DFT results

crystal & symmetry & system & experimental value & functional & remark & result \\
\hline
Sr$_5$P$_3$O$_{12}$ & P-1 & - & - & SevenNet-0 (machine-learned potential) & - & formation energy -2.33 eV atom⁻¹ \\
GeSi3O8 & P-4 & - & - & DFT (PBEsol) & - & a 4.955 Å; c 7.425 Å \\
VTaN$_2$ & P-6m2 & - & - & DFT (PBE) & - & V/N 9.9 Å3/atom \\
Hf$_2$SnZrSi$_2$O$_{12}$ & C2 & - & - & DFT-LDA & - & volumetric mass density 3.778 g/cm3; mean NN distance 1.753 Å; a 11.22 Å; b-axis length 12.64 Å; c 5.904 Å; conventional unit-cell parameter β 121.2 deg \\
InGaSe3 & R3m & sheet, 1 layer & - & PET-OMat-S+D3(BJ) (machine-learned potential) & - & formation energy -0.46 eV atom⁻¹ \\
phenacite-type Ge$_3$N$_4$ & - & neutral $\mathrm{Va_{Ge}}$ defect, 28-atom cell, Ge-rich growth conditions & - & DFT (PBEsol) & - & formation enthalpy 9.42 eV \\
ordered GaP$_{0.4}$As$_{0.6}$ & Imm2 & (100) surface, slab thickness = 5.9 Å & bulk GaP0.4As0.6 (alloy, F-43m): band gap 1.91 eV (300 K) & WC & - & calculated smallest direct gap 0.575 eV \\
ZnAuHf$_4$ & C2/m & - & - & PW91 & - & DOS near E$_F$ (about ±0.4 eV) 0.611 states/eV per atom \\
stishovite (SiO$_2$) & P4$_2$/mnm & (001) surface, slab thickness = 6.7 Å & - & DFT (PBE) & - & mean NN distance 1.718 Å; film thickness measured between the outermost atomic centers 5.653 Å; shortest interatomic contact 1.669 Å \\
NbTi$_2$N$_3$ & Immm & - & - & DFT (PBEsol) & - & DOS near E$_F$ (about ±0.2 eV) 0.422 states/eV per atom \\
MoWTa$_2$S$_8$ & Cm & - & - & DFT (PBE) & doubtful: it includes the strain energy of another functional's geometry & energy relative to the composition-weighted average of W$_3$MoS$_8$ and Ta$_3$MoS$_8$ in their Cm forms 6.432 meV per atom \\
Cd2ZnSSe2 & I-4m2 & (100) surface, 8.4 Å film & - & DFT (PBE) & - & electron affinity (EA) 4.25 eV \\
zinc-blende InP & F-43m & (110) surface, 8.3 Å film & ionisation energy 5.68 eV (single crystal, (110) face, photoelectric threshold) & HSE06@PBE & - & ionization potential 5.62 eV \\
WTaSi$_4$ & C2/m & (100) surface, slab thickness = 12.0 Å & - & DFT (PBE) & - & mean NN distance 2.593 Å; film thickness measured between the outermost atomic centers 10.47 Å; shortest interatomic contact 2.548 Å \\
ordered Sc$_{0.6}$Ga$_{0.4}$N & C2/m & (001) surface, slab thickness = 9.8 Å & - & DFT (PBEsol) & - & electron affinity (EA) 4.34 eV \\
Sc2Ge2S5 & P-3m1 & sheet, 2 layers & - & hybrid DFT (HSE06) & - & ionization potential 6.22 eV \\
InGaSb2 & P3m1 & - & - & PET-MAD-S 1.6 (machine-learned potential) & - & V/N 32.0 Å3/atom \\
CrCsCl$_3$ & C2/m & (100) surface, slab thickness = 6.2 Å & - & DFT (PBEsol) & not the ground state & γ$_{surf}$ 0.12 J/m^2 \\
In$_2$GeSiO$_7$ & Cm & neutral $\mathrm{O_{i}}$ defect, supercell of 33 atoms & - & DFT (PBEsol) & - & greatest distance moved by any host atom 0.638 Å \\
Al$_3$Ag & C2/m & $\mathrm{Cd_{Ag}}$ defect, 1/9 substitution & - & DFT (PBEsol) & - & substitution energy 0.45 eV \\
Fe3Co5Pt2 & P4/mmm & - & - & DFT (PBE) & - & formation energy -0.06 eV atom⁻¹ \\
ordered ZnSe$_{0.5}$Te$_{0.5}$ & P3m1 & (11-20) surface, slab thickness = 8.2 Å & - & PET-OMAD-S (machine-learned potential) & - & γ$_{surf}$ 0.26 J/m^2 \\
Na$_5$Rb$_6$CsO$_{12}$ & Pmm2 & - & - & DFT (r2SCAN) & - & volumetric mass density 3.501 g/cm3; mean NN distance 2.080 Å; a 3.870 Å; b-axis length 5.690 Å; c 20.52 Å; average distance d$_{avg}$ from Cs to the 6 nearest atoms 2.853 Å \\
La2B4O8BrCl & P1 & - & - & DFT (PBEsol) & - & energy relative to the composition-weighted average of LaB$_2$O$_4$Cl and LaB$_2$O$_4$Br in their P-1 forms 1.468 meV per atom \\
Hf2CN & P4/mmm & (110) surface, 9.1 Å film & - & DFT (PBEsol) & - & DOS near E$_F$ (about ±0.2 eV) 0.185 states/eV per atom \\
MgSiN$_2$ & R3m & (11-20) surface, slab thickness = 7.7 Å & bulk MgSiN2 (wurtzite-type superstructure, orthorhombic, Pna21): band gap 5.6 eV (powder, X-ray absorption and emission spectroscopy) & HSE06@PBE & - & calculated band gap 2.79 eV \\
TaS$_2$ & - & two-dimensional crystal & - & DFT-LDA & - & a 3.308 Å; thickness excluding van der Waals radii 3.059 Å \\
TiHfGe$_2$Si$_2$ & F222 & (110) surface, slab thickness = 6.5 Å & - & DFT-LDA & - & work function φ 4.77 eV \\
L12 Cu$_3$Au & - & - & - & DFT (PBE) & - & DOS near E$_F$ (about ±0.2 eV) 0.287 states/eV per atom \\
SnNbS$_4$ & P2/m & - & - & PBE+D3(BJ) & - & DOS near E$_F$ (about ±0.2 eV) 0.444 states/eV per atom \\
ScHo$_3$N$_4$ & Pm-3m & neutral $\mathrm{Va_{N}}$ defect (next to 6 Ho), 32 atoms per supercell, pure elements as reference & - & DFT (PBEsol) & not the ground state; doubtful: the cells may be in different spin or electronic states, so their differences needn't come from the stated change & formation enthalpy 4.35 eV \\
ordered MoS$_{1.5}$Se$_{0.5}$ & Pm & neutral $\mathrm{Va_{S}}$ defect (site 1 of 3), 36 atoms per supercell, pure elements as reference & - & r²SCAN+D3(BJ) & - & formation enthalpy 3.40 eV \\